Task: estimate the PET-OMat-S (machine-learned potential) result for tetragonal ZrWTe8 (zirconium tungsten telluride) (space group P422).
Answer: cell volume per atom 30.4 Å³/atom

Experiment gives NiSiTi (Pnma) a volume of 13.19 Å³/atom (diffraction).
Task: estimate the LDA result for orthorhombic NiSiTi.
Answer: cell volume per atom 12.4 Å³/atom

Experiment gives Lu2Zn17 (R-3m) a volume of 15.85 Å³/atom (diffraction).
Q: What does PBEsol give for rhombohedral Lu-Zn compound Lu2Zn17 (space group R-3m)?
A: The cell volume per atom is 14.9 Å³/atom.

Q: What does MACE-MPA-0 (machine-learned potential) give for orthorhombic HgZn2Se3 (mercury zinc selenide) (space group Imm2)?
A: The cell volume per atom is 25.9 Å³/atom.

Task: estimate the GFN1-xTB (tight binding) result for cubic Ge4Si3Sn (space group P-43m).
Answer: cell volume per atom 24.1 Å³/atom

As measured, InO4Ta (P2/c) has a volume of 11.98 Å³/atom (diffraction).
Task: estimate the PBE result for monoclinic InO4Ta.
Answer: cell volume per atom 12.5 Å³/atom

Task: estimate the PBE result for rhombohedral GeSeSnTe (space group R3m).
Answer: cell volume per atom 28.2 Å³/atom

Task: estimate the PET-OMat-S (machine-learned potential) result for rhombohedral Ti3N2 (titanium nitride) (space group R-3c).
Answer: cell volume per atom 11.3 Å³/atom

Task: estimate the LDA result for HfZrBr7Cl (space group P1).
Answer: cell volume per atom 29.0 Å³/atom

Q: What does PBEsol give for C15 Al2Sc (space group Fd-3m)?
A: The cell volume per atom is 17.8 Å³/atom.

Q: What does PBEsol give for orthorhombic Ta-Cu-Al compound Ta2CuAl (space group Pmmm)?
A: The cell volume per atom is 15.4 Å³/atom.

Task: estimate the bond-order (force field) result for tetragonal Cd5Se4Te (space group I-4m2).
Answer: cell volume per atom 28.7 Å³/atom

Measurements on Bi2Pt (Pa-3) find a volume of 25.08 Å³/atom (diffraction).
Task: estimate the PBEsol result for insizwaite (Bi2Pt).
Answer: cell volume per atom 25.3 Å³/atom

Q: What does r2SCAN give for TaNb3O10 (space group Pm)?
A: The cell volume per atom is 17.2 Å³/atom.

Task: estimate the PBEsol result for orthorhombic Fe-Ni compound Fe3Ni2 (space group Immm).
Answer: cell volume per atom 10.9 Å³/atom

Q: What does LDA give for hexagonal C2SiSn (space group P-6m2)?
A: The cell volume per atom is 16.1 Å³/atom.